alpha-BIBO (#5) by PBEsol0 → calculated widest gap near the Fermi level 5.914 eV, calculated gap between filled and empty levels 5.914 eV [measured: band gap = 4.55 eV (single crystal)]